Computed values

tetragonal F7 K3 Zn2 [#139], +2.4% equibiaxial strain in (100)
functional: GGA-PBEsol
static k value: 10.2

ZrPtZn [Cmcm]
functional: vdW-DF2
volume per atom: 18.9 Å3/atom

orthorhombic Co1 In4 Ir1 Sr2 [#38]
functional: LDA
enthalpy of formation: -0.32 eV/atom

cubic Al1 Mg1 Y1 Zn1 [#216], pressurized to 1.5 GPa
functional: MACE-MPA-0 (machine-learned potential)
volume per atom: 19.8 Å3/atom

Pb2Ge3C [Cm], at 2 GPa
functional: GGA-PBEsol
density of states within about 0.2 eV of the Fermi energy: 0.140 states/eV per atom

Mo3Ge [P4/mmm]
functional: r²SCAN+SOC
calculated E_gap: 0.00 eV
measured: Mo3Ge (Pm-3n): band gap = 0 eV (a metal, no gap)

orthorhombic Re1 Rh2 [#63], +2% equibiaxial strain in (010)
functional: SevenNet-0 (machine-learned potential)
volume per atom: 14.6 Å3/atom

tetragonal Cu1 Hf4 Sc1 [#123]
functional: HSE06
density of states within about 0.2 eV of the Fermi energy: 0.581 states/eV per atom

cubic F6 K2 Mg1 Zn1 [#225]
functional: GGA-PBEsol
bulk modulus K: 77 GPa

tetragonal Cu1 Hf1 Zn1 Zr1 [#99]
functional: HSE06
density of states within about 0.2 eV of the Fermi energy: 0.765 states/eV per atom
Fermi velocity averaged over the Fermi surface: 2.947 10⁵ m/s

FeNiSi8 [Cmmm]
functional: SevenNet-0 (machine-learned potential)
remark: without LO-TO splitting
highest optical phonon frequency at Γ: 375 cm^-1

rhombohedral Al3 As2 In2 Sb3 [#160]
functional: SG4
enthalpy of formation: -0.07 eV/atom

tetragonal Cu1 Hg1 Na1 Se4 Sn1 [#82], -1.2% equibiaxial strain in (110)
functional: HSE06
volume per atom: 27.4 Å3/atom

anatase-type TaNO
functional: r²SCAN
volume per atom: 13.1 Å3/atom
measured: TaNO (P21/c): volume = 10.76 Å³/atom (diffraction)

tetragonal Hg4 S1 Se2 Te1 [#121]
functional: r²SCAN
volume per atom: 30.0 Å3/atom

Hf2WAl3 [R-3m]
functional: HSE06
enthalpy of formation: -0.40 eV/atom

orthorhombic Ge1 O4 Ti1 [#20]
functional: HSE03
calculated lowest direct band-gap energy E_dir: 5.998 eV

monoclinic Ge3 Si2 Sn1 [#8], +1% equibiaxial strain in (001)
functional: GFN1-xTB (tight binding)
wavenumber of the lowest-lying optical phonon at the Brillouin zone centre (negative if imaginary): 53.68 cm^-1

LiAgO2 [C2/m]
functional: WC
calculated lowest direct band-gap energy E_dir: 0.993 eV

TiAg5 [P-62m], on the lattice of ScAg5
functional: r²SCAN
basal-plane resistivity due to electron-phonon scattering at 300 K: 31.39 μΩ cm
phonon resistivity ρ_ph parallel to c at T = 300 K: 38.58 μΩ cm
total EPC strength λ: 0.471
300 K electron mean free path: 4.373 nm

rhombohedral Pb4 S2 Te3 Zn1 [#160]
functional: r²SCAN+rVV10
enthalpy of formation: -0.37 eV/atom

trigonal C2 Sc3 Se2 Y1 [#156]
functional: GGA-PBEsol
enthalpy of formation: -1.22 eV/atom

rhombohedral La2 Ni1 Rh3 [#166]
functional: MACE-MPA-0 (machine-learned potential)
bulk modulus K: 122 GPa

tetragonal Sb1 Ta1 Ti1 [#139]
functional: r²SCAN+SOC
density of states within about 0.2 eV of the Fermi energy: 0.554 states/eV per atom

monoclinic C3 Nb1 Ta1 V1 [#5]
functional: HSE06
density of states within about 0.4 eV of the Fermi energy: 0.352 states/eV per atom

rhombohedral Cu2 Ge2 S1 Te3 [#160]
functional: r²SCAN
enthalpy of formation: 0.02 eV/atom

trigonal Nb5 S6 Ta1 [#162]
functional: r²SCAN
wavenumber of the lowest-lying optical phonon at the Brillouin zone centre (negative if imaginary): 89.78 cm^-1

cubic Cd1 Cs2 I6 Sn1 [#225]
functional: GGA-PBEsol
volume per atom: 43.5 Å3/atom

Ba2SrAu3O6 [C2/m]
functional: r²SCAN
volume per atom: 22.1 Å3/atom

cubic Ge1 In1 La2 [#225]
functional: SevenNet-0 (machine-learned potential)
enthalpy of formation: -0.58 eV/atom

triclinic Ag1 Cd1 Cu1 S2 Se2 Sn1 [#1]
functional: r²SCAN
mean S–neighbor distance (4 nearest neighbors): 2.455 Å

cubic N4 Y1 Zr3 [#221]
functional: r²SCAN
Poisson's ratio ν_H in the Hill approximation: 0.222
aggregate compressional wave velocity V_P: 8.131 km s⁻¹
transverse acoustic velocity v_T in polycrystalline form: 4.862 km s⁻¹
θ_D from elastic constants: 688.3 K